Calculated properties

Formula  Space group  Case  Method  Remark  Result  measured
TiSi5C6  R3  -  MN15  -  computed largest spacing between adjacent energy levels near the Fermi level 4.286 eV; computed E_gap (HOMO-LUMO) 4.286 eV  -
beta-boron trioxide  Cmc21  H atom occupying an O lattice site (H_O) (3-fold site), 1-in-18 replacement  HSE06  -  computed largest spacing between adjacent energy levels near the Fermi level 4.037 eV; computed E_gap (HOMO-LUMO) 2.333 eV; total spin magnetic moment of the cell 1 Bohr magnetons; maximum spin magnetic moment on a single atom 0.092 Bohr magnetons  undoped B2O3 (amorphous): optical gap 7.2 eV (UV absorption edge)
CdHg3Te4  P-4m2  neutral missing Te atom (v_Te) (next to 4 Hg), 32-atom simulation cell  GW (G₀W₀@r2SCAN)  -  computed largest spacing between adjacent energy levels near the Fermi level 0.809 eV; computed E_gap (HOMO-LUMO) 0.809 eV  -
arsenopyrite-type iridium pernitride  -  Nb atom occupying an Ir lattice site (Nb_Ir), Nb doping level: 12.5%  GW (G₀W₀@r2SCAN)  -  computed largest spacing between adjacent energy levels near the Fermi level 0.606 eV; computed E_gap (HOMO-LUMO) 0.606 eV  -
Sc4In2AlN7  Imm2  neutral N vacancy (site 4 of 7), 28-atom cell  HSE06  -  computed largest spacing between adjacent energy levels near the Fermi level 1.759 eV; computed E_gap (HOMO-LUMO) 0.000 eV  -
CuWO3F2  P21/m  -  AK13  -  computed largest spacing between adjacent energy levels near the Fermi level 1.547 eV; computed E_gap (HOMO-LUMO) 1.547 eV  -
TiClI2  Cmcm  neutral missing Ti atom (v_Ti), 32-atom simulation cell  HSE06+D3(BJ)  -  computed largest spacing between adjacent energy levels near the Fermi level 1.472 eV; computed E_gap (HOMO-LUMO) 1.472 eV; total spin magnetic moment of the cell 4 Bohr magnetons; maximum spin magnetic moment on a single atom 0.920 Bohr magnetons  -
titanium disulfide  -  Te atom occupying a S lattice site (Te_S) in a sheet, 1-in-24 replacement  HSEsol  -  computed largest spacing between adjacent energy levels near the Fermi level 0.500 eV; computed E_gap (HOMO-LUMO) 0.500 eV  -
Ga8P7As  P3m1  -  sX-LDA  -  computed largest spacing between adjacent energy levels near the Fermi level 1.504 eV; computed E_gap (HOMO-LUMO) 1.504 eV  -
KNaTeBr6  P312  neutral missing Br atom (v_Br), 27-atom simulation cell  DD-RSH-CAM  doubtful  computed largest spacing between adjacent energy levels near the Fermi level 3.062 eV  -
MgZn3SSe3  Cm  -  WC  -  computed largest spacing between adjacent energy levels near the Fermi level 1.792 eV; computed E_gap (HOMO-LUMO) 1.792 eV  -
K2B2Se7  P-1  -  HSE06  -  computed largest spacing between adjacent energy levels near the Fermi level 2.700 eV; computed E_gap (HOMO-LUMO) 2.700 eV  -
Al4As3Sb  Amm2  P atom occupying a Sb lattice site (P_Sb), 1-in-4 replacement  DD-r2SCANH  -  computed largest spacing between adjacent energy levels near the Fermi level 1.844 eV; computed E_gap (HOMO-LUMO) 1.844 eV  -
C54 RuAl2  -  Mg atom occupying an Al lattice site (Mg_Al), 1-in-16 replacement  MGGAC  -  computed largest spacing between adjacent energy levels near the Fermi level 0.386 eV; computed E_gap (HOMO-LUMO) 0.000 eV  undoped RuAl2 (Fddd): band gap 0.3 eV (polycrystal, 95% dense, Arrhenius fit of resistivity above 500 K)
InAl2Sb3  Pm  neutral Sb on the In site (Sb_In) (site 2 of 2), 48-atom simulation cell  evGW0@r2SCAN  doubtful  computed largest spacing between adjacent energy levels near the Fermi level 0.590 eV  -
ilmenite-type zinc metatitanate  R-3  Cd atom occupying a Zn lattice site (Cd_Zn), Cd doping level: 12.5%  evGW@r2SCAN  doubtful: differences from other cells or methods may come from unequal k-meshes, smearings or other settings  computed largest spacing between adjacent energy levels near the Fermi level 6.022 eV; computed E_gap (HOMO-LUMO) 6.022 eV  undoped ZnTiO3 (R-3): band gap 3.1 eV
Li2PdTeO6  R3  neutral Te on the Pd site (Te_Pd), 40-atom simulation cell  HSE06  -  computed largest spacing between adjacent energy levels near the Fermi level 2.292 eV; computed E_gap (HOMO-LUMO) 2.292 eV  -
Y2MnSe4  Fd-3m  neutral Cu in an interstitial position (Cu_i), 28-atom simulation cell  HSE06  doubtful: the moment doesn't fit the electron count, so bands are partly filled on this k-mesh  computed largest spacing between adjacent energy levels near the Fermi level 1.561 eV; computed E_gap (HOMO-LUMO) 0.000 eV; total spin magnetic moment of the cell 19.5 Bohr magnetons; maximum spin magnetic moment on a single atom 4.505 Bohr magnetons  -
Cd4S3Te  P-4m2  P substituting for S (site 2 of 2), 1 in 12  PBEsol  -  computed largest spacing between adjacent energy levels near the Fermi level 0.567 eV; computed E_gap (HOMO-LUMO) 0.000 eV  -
stannite-type Cu2HgSnTe4  -  Ge atom occupying a Sn lattice site (Ge_Sn), 1-in-4 replacement  HSE06  -  computed largest spacing between adjacent energy levels near the Fermi level 0.348 eV; computed E_gap (HOMO-LUMO) 0.348 eV  -
Cd3Ga2HfO8  Cm  neutral Hf on the Cd site (Hf_Cd) (site 3 of 3), 28-atom simulation cell  GW (G₀W₀@r2SCAN)  -  computed largest spacing between adjacent energy levels near the Fermi level 1.315 eV; computed E_gap (HOMO-LUMO) 1.181 eV  -
FeSi-type RuSi  P213  -  HSE06  -  computed largest spacing between adjacent energy levels near the Fermi level 0.766 eV; computed E_gap (HOMO-LUMO) 0.766 eV  band gap 0.26 eV (electrical transport)
Zr2TiGeO8  C2/m  -  r2SCAN+rVV10  -  computed largest spacing between adjacent energy levels near the Fermi level 1.960 eV; computed E_gap (HOMO-LUMO) 1.960 eV  -
Mg2ZnO3  P42/mmc  -  SCAN0  -  computed largest spacing between adjacent energy levels near the Fermi level 4.576 eV; computed E_gap (HOMO-LUMO) 4.576 eV  -